Calculated properties

Compound  Symmetry  System  experiment  Functional  Result
GaInTe<sub>2</sub>  P-6m2, No. 187  ε<sub>biax</sub> = +0.8% in the (0001) plane  -  PBEsol+D3  strain energy per atom 1.005 meV atom⁻¹; average in-plane stress (tensile positive) 0.619 GPa
TeSe  P4/mmm, No. 123  uniaxial strain ∥ [110]: -2.25%  -  DFT-PBEsol  electronic density of states near the Fermi level (within about 0.2 eV) 0.528 states/eV per atom; average Fermi velocity 14.05 10⁵ m/s
rutile GeO2  P42/mnm  +6.75% shear strain between [100] and [001]  unstrained GeO2 (P42/mnm): electronic permittivity = 4.4 (along c); unstrained GeO2 (crystalline, 6-coordinated Ge, P42/mnm): refractive index = 2.016 (at 589 nm, mean over crystal directions if anisotropic)  DFT-PBEsol  lowest zone-centre optic mode frequency (negative when imaginary) 147.0 1/cm; mean high-frequency relative permittivity 4.420; direction-averaged n(0) 2.102
TaCuS<sub>3</sub>  Pnma, No. 62  under biaxial strain of +1.5% in the (001) plane, other dimensions fixed  -  DFT-r2SCAN  mean nearest-neighbour (NN) spacing 2.280 angstrom; minimum distance from S to its nearest neighbors 2.271 angstrom; longest S–X distance (X = first-shell neighbor) 2.775 angstrom
ferrous bromide  -  2D sheet, in-plane ε<sub>xx</sub> = ε<sub>yy</sub> = +2%  -  MACE-MPA-0 (machine-learned potential)  strain energy per atom 4.184 meV atom⁻¹; average in-plane stress σ<sub>2D</sub> (+ tensile, − compressive) 0.778 N/m
Zn<sub>3</sub>HgSe<sub>2</sub>Te<sub>2</sub>  Pm, No. 6  -  -  Stillinger-Weber (force field)  lowest zone-centre optic mode frequency (negative when imaginary) 51.81 1/cm
cubic zirconium mononitride  -  uniaxial strain ∥ [110]: +2%  -  PW91  electronic density of states near the Fermi level (within about 0.2 eV) 0.336 states/eV per atom; average Fermi velocity 10.01 10⁵ m/s; strain energy per atom 4.471 meV atom⁻¹; stress along the uniaxial loading direction (positive for tension) 6.303 GPa
MgCdTe<sub>2</sub>  P3m1, No. 156  -  -  DFT-PBEsol  average volume per atom 33.8 A^3/atom